First-principles data

PBEsol+DMFT gives C4H8CuN2O4 (P2_1/c, No. 14) (pressure: 4 GPa) a largest long-lived d-shell local moment in the paramagnetic state of 0.807 μ_B and a largest instantaneous d-electron local moment of 0.912 μ_B. r2SCAN meta-GGA gives AgCu2AsSe3S (Cm, No. 8) a lattice parameter a of 8.107 Å, a b-axis length of 8.110 Å, a c lattice constant of 6.653 Å, a mass per unit volume of 5.492 g/cc, an average distance from each atom to its closest neighbor of 2.348 Å and a β angle of the conventional unit cell of 126.8 degrees. DFT (PBEsol) gives VTe (vanadium monotelluride) (Cmcm, No. 63) (biaxially strained by -2% in the (001) plane) a computed band-gap energy of 0.00 eV. HSE06 hybrid DFT gives KTlO (C2/m) a computed band-gap energy of 1.85 eV. r²SCAN+rVV10 predicts that CsPb2F5 (I4/mmm, No. 139) has a frequency of the lowest Γ-point optical mode (negative values denote imaginary frequencies) of 57.31 1/cm. PET-OMAD-S (machine-learned potential) predicts that LaNa3Se3 (R-3, No. 148) has a formation energy from the elements of -1.34 eV atom⁻¹. HSE06 hybrid DFT predicts that Mg4Ag2Au4InGa (P2/m, No. 10) has a computed band-gap energy of 0.00 eV. HSE06 hybrid DFT predicts that Ba2OSe (P4/nmm, No. 129) has a mass per unit volume of 5.209 g/cc, a lattice parameter a of 4.922 Å and an average distance from the Ba site to its first coordination shell of 2.583 Å. mBJ gives NiWO4 (nickel tungstate) (P2/c, No. 13) (pressure: 8 GPa) a maximum site-projected spin moment of 1.773 μ_B. Measurements on NiWO4 (P2/c) at ambient pressure find an ordered moment of 2.25 μB (single crystal, for Ni, single-crystal neutron diffraction). r²SCAN+rVV10 predicts that Sr2SnI6 (R-3m) has a volume of 44.0 Å3/atom. HISS gives SrCu2NiF8 (P2/m, No. 10) (remark: not the ground state; doubtful) a computed band-gap energy of 5.02 eV. HSE12s gives LaYNi4Ga2 (P-6m2, No. 187) a bulk modulus B_0 of 95 GPa. M06-2X gives HfSn3S7Se (R3m, No. 160) (biaxially strained by -1.6% in the (0001) plane) a computed band-gap energy of 3.92 eV. r²SCAN+D3(BJ) predicts that C2H4O2SSe (Pc, No. 7) (pressure: 3 GPa) has a harmonic mean of the directional hole effective masses of 1.286 m0. DD-r²SCANH predicts that Li2O8IBr (I-4m2, No. 119) has a computed min. direct gap of 6.658 eV. r2SCAN meta-GGA gives TiMoCo (Imm2, No. 44) a DOS near E_F (about ±0.2 eV) of 1.041 states/eV per atom, a mean magnitude of the group velocity on the Fermi surface of 2.461 10⁵ m/s, a polycrystalline shear modulus in the Voigt-Reuss-Hill approximation of 65.02 GPa, a Young's modulus (Voigt–Reuss–Hill average) of 176.8 GPa, a Poisson's ratio from the Hill-averaged bulk and shear moduli of 0.360 and a longitudinal sound speed in the polycrystalline material of 6.058 km s⁻¹.